DFT results

* vanadium nickel silicide VNi2Si2 in I4/mmm, No. 139: r²SCAN average volume per atom 12.3 Å³ per atom
* AsBi3P2 in Cm: r²SCAN+D3(BJ) avg. distance from P to its 3 NNs 2.684 angstrom, avg. distance from Bi to its 3 NNs 2.708 angstrom
* intermetallic Cr4Pd in Fmmm, No. 69: GGA-PBEsol average volume per atom 11.9 Å³ per atom
* cadmium zinc telluride Cd2Zn3Te5 in I-4m2, No. 119: r²SCAN average volume per atom 31.1 Å³ per atom
* rubidium potassium hydride Rb4KH5 in R-3m, No. 166: r²SCAN+SOC enthalpy of formation -0.26 eV per atom
* intermetallic Nb2Ru in P-3m1, No. 164: r²SCAN (remark: without LO-TO splitting) top zone-centre optical mode 246 cm-1
* ilmenite-type zinc metatitanate in R-3, No. 148, +2.25% axial strain in the [0001] direction: r²SCAN+D3(BJ)-ATM calculated direct gap Eg,dir 3.489 eV [observed: unstrained ZnTiO3 (R-3): band gap = 3.06 eV]
* GaMgScSe2Te2 in C2, No. 5: GGA-PBEsol average volume per atom 29.8 Å³ per atom
* alpha-stannous oxide, -3% axial strain in the [110] direction: r²SCAN+D3(BJ) average volume per atom 16.9 Å³ per atom [observed: unstrained SnO (P4/nmm): volume = 17.46 Å³/atom (diffraction)]
* Pb3PtSeTe3 in R3m, No. 160: GFN1-xTB (tight binding) (remark: doubtful: it relaxed to a cell whose proportions differ from the given one's by over 8%) lowest zone-center optical phonon frequency (negative if imaginary) 48.43 cm-1
* Au2AgCoIn2 in C2: MACE-MPA-0 (machine-learned potential) (remark: not the ground state; without LO-TO splitting) top zone-centre optical mode 177 cm-1
* BrCs6H4I in C2/m, No. 12: optB88-vdW average volume per atom 37.9 Å³ per atom
* Fe2OTe3Zn2 in C222, No. 21: GGA-PBEsol DOS within ~0.4 eV of EF 0.739 states/eV per atom, shear modulus (VRH average) 15.41 GPa, Young's modulus (Voigt–Reuss–Hill average) 42.44 GPa, maximum atom-resolved spin moment 2.524 μB, νH 0.377, longitudinal sound velocity vl (polycrystalline) 3.517 km/s
* cesium silver titanium sulfide Cs2Ag2TiS4 in C222, No. 21: PET-MAD-S 1.6 (machine-learned potential) average volume per atom 28.2 Å³ per atom [observed: Cs2Ag2TiS4 (P42/mcm): volume = 27.35 Å³/atom (153 K, diffraction)]
* AlGa4InP4Sb2 in P1, No. 1: vdW-DF-C09 average volume per atom 24.1 Å³ per atom
* Ba2Cl2MgTe2 in I4/mmm, No. 139: PET-OMAD-S (machine-learned potential) (remark: without LO-TO splitting) top zone-centre optical mode 234 cm-1
* yttrium scandium silicide YScSi in P4/nmm, No. 129: HSEsol compression modulus 85 GPa
* Ag3AuSeTe in R3, No. 146, +1.6% equibiaxial strain in (0001), other strain components zero: r²SCAN (remark: without LO-TO splitting) top zone-centre optical mode 199 cm-1
* silicon dioxide (SiO2) in Ibam, No. 72, [100] axis strained by -3.6%, remaining dimensions unchanged: r²SCAN strain-induced change in total energy 3.178 meV per atom, applied uniaxial stress (σ > 0 for tension) -2.331 GPa
* B4P3Sb in Amm2, No. 38, +1.5% axial strain in the [001] direction: GGA-PBEsol strain-induced change in total energy 2.327 meV per atom, applied uniaxial stress (σ > 0 for tension) 3.902 GPa
* silver gallium aluminum selenide Ag2GaAlSe4 in I-4, No. 82: GGA-PBEsol C13 53.03 GPa, C33 71.82 GPa, C44 22.73 GPa, νH 0.364, longitudinal sound velocity vl (polycrystalline) 3.981 km/s, isotropic aggregate VS 1.839 km/s
* molybdenum diarsenide (MoAs2) in Fd-3m, No. 227: HSE average volume per atom 51.4 Å³ per atom [observed: MoAs2 (C2): volume = 16.77 Å³/atom (diffraction)]
* SrZrF6 in Fm-3m: r²SCAN+SOC enthalpy of formation -4.11 eV per atom
* BeP4PbSnZn in I-4, No. 82: r²SCAN reciprocal of the direction-averaged inverse hole effective mass 0.165 m_e
* intermetallic Au3Zn in P4/mmm, No. 123: HSE12 (remark: without LO-TO splitting) top zone-centre optical mode 170 cm-1
* CsRb2MgBr5 in Immm, +0.75% biaxial strain in the (100) plane: r²SCAN strain-induced change in total energy 0.486 meV per atom, half-trace of the in-plane stress tensor (compression negative) 0.270 GPa
* intermetallic TaVPt6 in Cmmm, No. 65: r²SCAN magnetic moment 0.16 μB/atom
* In4GaAlAs6 in P3m1: GGA-PBEsol compression modulus 59 GPa
* intermetallic ZrAu3 in P6_3/mmc, No. 194: EAM (force field) compression modulus 138 GPa
* intermetallic Fe5Li in P4/mmm, No. 123: HSE average volume per atom 13.2 Å³ per atom
* BaO3Sb in C2/m, No. 12: GGA-PBEsol (remark: without LO-TO splitting) top zone-centre optical mode 568 cm-1 [observed: BaO3Sb (breathing-distorted cubic perovskite, Fm-3m): highest zone-centre phonon = 672 cm⁻¹ (powder, Raman scattering)]
* CaCdF4 in I41/amd: GGA-PBEsol electron band mass 0.52 m_e